When δ′-NbN is calculated with WC+SOC, the mean density of states in a window of roughly ±0.2 eV centred on EF is 0.211 states/eV per atom and the mean Fermi velocity ⟨vF⟩ is 4.426 10⁵ m/s.
When Pt3Al (Fm-3m) (on the lattice of Cu3Al) is calculated with PBEsol+SOC, the mean density of states in a window of roughly ±0.2 eV centred on EF is 0.564 states/eV per atom.
When ZnAgSrBa (R3m, #160) is calculated with DFT (PBEsol), the mean density of states in a window of roughly ±0.2 eV centred on EF is 0.831 states/eV per atom, the Hill-averaged shear modulus GH is 8.37 GPa, the Young's modulus (Voigt–Reuss–Hill average) is 21.87 GPa, the elastic tensor component C11 is 42.93 GPa, the elastic tensor component C12 is 22.77 GPa and the elastic tensor component C13 is 9.07 GPa.
We ran DFT (PBEsol) on SnGe (F-43m, #216) (-1.5% biaxial strain in the (110) plane) and found that its mean density of states in a window of roughly ±0.2 eV centred on EF is 0.044 states/eV per atom, its total energy per atom referenced to zero strain is 4.641 meV atom⁻¹ and its average in-plane stress (tensile positive) is -1.649 GPa.
When Ti4C3N (Cmmm, #65) is calculated with HSE03+SOC, the mean density of states in a window of roughly ±0.2 eV centred on EF is 0.171 states/eV per atom.
We ran SCAN on GaCuNiSr (R3m, #160) and found that its mean density of states in a window of roughly ±0.2 eV centred on EF is 0.500 states/eV per atom and its mean Fermi velocity ⟨vF⟩ is 5.804 10⁵ m/s.
When L12 NbCo3 (Pm-3m) is calculated with WC, the mean density of states in a window of roughly ±0.2 eV centred on EF is 0.966 states/eV per atom and the mean Fermi velocity ⟨vF⟩ is 2.678 10⁵ m/s.
When GaRhSr (P4/nmm, #129) (+0.75% biaxial strain in the (001) plane) is calculated with HISS, the mean density of states in a window of roughly ±0.2 eV centred on EF is 0.131 states/eV per atom, the total energy per atom referenced to zero strain is 1.233 meV atom⁻¹ and the average in-plane stress (tensile positive) is 1.052 GPa.
When CdRh3Ca2 (R-3m, #166) (on the lattice of Ca2Rh3Zn) is calculated with r²SCAN+D3(BJ), the mean density of states in a window of roughly ±0.2 eV centred on EF is 0.582 states/eV per atom.
When TaWMoAs3 (R3) (on the lattice of TaWMoP3) is calculated with hybrid DFT (HSE06), the mean density of states in a window of roughly ±0.2 eV centred on EF is 0.399 states/eV per atom.
We ran SOGGA on Pt (-0.5% biaxial strain in the (110) plane) and found that its mean density of states in a window of roughly ±0.2 eV centred on EF is 1.721 states/eV per atom, its mean Fermi velocity ⟨vF⟩ is 4.469 10⁵ m/s, its ħω_p (directional average) is 9.033 eV, its direction-averaged ρλ is 3.424 10⁻¹⁶ Ω m², its total energy per atom referenced to zero strain is 0.745 meV atom⁻¹ and its average in-plane stress (tensile positive) is -1.689 GPa. Experimentally, unstrained Pt (fcc, Fm-3m) has a plasma energy of 5.15 eV (optical).
We ran LAK on TiAl2 (Cmcm) (on the lattice of MoAl2) and found that its mean density of states in a window of roughly ±0.2 eV centred on EF is 0.557 states/eV per atom.
When Cu2NiSc3 (P4/mmm, #123) (on the lattice of Sc3NiZn2) is calculated with DFT (r2SCAN), the mean density of states in a window of roughly ±0.2 eV centred on EF is 0.707 states/eV per atom, the ħω_p (directional average) is 5.150 eV, the intraband plasma frequency ωp (E ∥ ab) is 5.536 eV, the unscreened plasma frequency along c is 4.273 eV, the direction-averaged ρλ is 9.639 10⁻¹⁶ Ω m² and the in-plane ρ0 × λ (⊥ c) is 8.672 10⁻¹⁶ Ω m².
When In5Ag (P4/mmm, #123) is calculated with DFT (r2SCAN), the mean density of states in a window of roughly ±0.2 eV centred on EF is 0.425 states/eV per atom.
We ran N12 on CoW2 (I4/mcm, #140) and found that its mean density of states in a window of roughly ±0.2 eV centred on EF is 0.920 states/eV per atom.
We ran DFT (PBEsol) on Mg3HgTe4 (Cmmm) and found that its mean density of states in a window of roughly ±0.2 eV centred on EF is 0.321 states/eV per atom.
We ran vdW-DF-cx on PtIrW2 (P4/mmm, #123) and found that its mean density of states in a window of roughly ±0.2 eV centred on EF is 0.578 states/eV per atom, its mean Fermi velocity ⟨vF⟩ is 4.796 10⁵ m/s and its energy relative to the Pmm2 phase is 46.61 meV atom⁻¹.
When Ta6RuCo (Pm-3) is calculated with hybrid DFT (HSE06), the mean density of states in a window of roughly ±0.2 eV centred on EF is 0.441 states/eV per atom.
We ran r²SCAN+SOC on Al2PtRh (Cmmm, #65) and found that its mean density of states in a window of roughly ±0.2 eV centred on EF is 0.287 states/eV per atom and its mean Fermi velocity ⟨vF⟩ is 7.730 10⁵ m/s.
We ran OFR2 on InAlCd4Sr2Si2 (C2, #5) (at 1.5 GPa) and found that its mean density of states in a window of roughly ±0.2 eV centred on EF is 0.221 states/eV per atom.
When LiY2Si2 (P4/mbm, #127) (on the lattice of Y2IrSi2) is calculated with hybrid DFT (HSE06) (remark: doubtful), the mean density of states in a window of roughly ±0.2 eV centred on EF is 0.397 states/eV per atom.
When Al3Pt4La (R-3m, #166) (+2.25% biaxial strain in the (11-20) plane, other dimensions held) is calculated with optB88-vdW, the mean density of states in a window of roughly ±0.2 eV centred on EF is 0.281 states/eV per atom.
When SnHgPbMgTe4 (P2/m, #10) is calculated with revTPSS, the mean density of states in a window of roughly ±0.2 eV centred on EF is 0.210 states/eV per atom.
When Ca2Hg2SiGe (P-6m2) is calculated with DFT (PBEsol), the mean density of states in a window of roughly ±0.2 eV centred on EF is 0.197 states/eV per atom, the Hill-averaged shear modulus GH is 32.24 GPa, the Young's modulus (Voigt–Reuss–Hill average) is 80.47 GPa, the elastic tensor component C11 is 132.2 GPa, the elastic tensor component C12 is 55.83 GPa and the elastic tensor component C13 is 28.34 GPa.
When SrAg2Si2 (I4/mmm) is calculated with MS-PBEl, the mean density of states in a window of roughly ±0.2 eV centred on EF is 0.288 states/eV per atom.
When GaRh2Ta (P4/mmm, #123) is calculated with optB88-vdW, the mean density of states in a window of roughly ±0.2 eV centred on EF is 0.468 states/eV per atom and the mean Fermi velocity ⟨vF⟩ is 6.175 10⁵ m/s.
We ran DFT (LDA) on PtPdW (Cmcm, #63) and found that its mean density of states in a window of roughly ±0.2 eV centred on EF is 0.608 states/eV per atom.
We ran r²SCAN+rVV10 on TlWOBr4 (C2/m, #12) (-0.8% biaxial strain in the (100) plane) and found that its mean density of states in a window of roughly ±0.2 eV centred on EF is 0.857 states/eV per atom, its total energy per atom referenced to zero strain is 1.594 meV atom⁻¹ and its average in-plane stress (tensile positive) is -1.268 GPa.
We ran r²SCAN-L on A15 Nb3Sn (Pm-3n) (+0.8% uniaxial strain along [001]) and found that its mean density of states in a window of roughly ±0.2 eV centred on EF is 1.384 states/eV per atom.
We ran DFT (r2SCAN) on CuIr2ScB2 (Cmmm, #65) and found that its mean density of states in a window of roughly ±0.2 eV centred on EF is 0.469 states/eV per atom.
We ran DFT (r2SCAN) on AuCdSr2 (Amm2, #38) (on the lattice of Sr2MgAu) and found that its mean density of states in a window of roughly ±0.2 eV centred on EF is 0.679 states/eV per atom, its mean Fermi velocity ⟨vF⟩ is 4.372 10⁵ m/s, its ħω_p (directional average) is 3.750 eV and its direction-averaged ρλ is 19.82 10⁻¹⁶ Ω m².
When CuO (F-43m, #216) is calculated with DFT (PBEsol), the mean density of states in a window of roughly ±0.2 eV centred on EF is 1.163 states/eV per atom, the mean Fermi velocity ⟨vF⟩ is 2.847 10⁵ m/s, the Hill-averaged shear modulus GH is 17.05 GPa, the Young's modulus (Voigt–Reuss–Hill average) is 49.41 GPa, the elastic tensor component C11 is 169.6 GPa and the elastic tensor component C12 is 157.1 GPa. Measurements on CuO (C2/c) find a shear modulus of 47 GPa (polycrystal, measured elastic data extrapolated to full density) and a Young's modulus of 125 GPa (polycrystal, measured elastic data extrapolated to full density).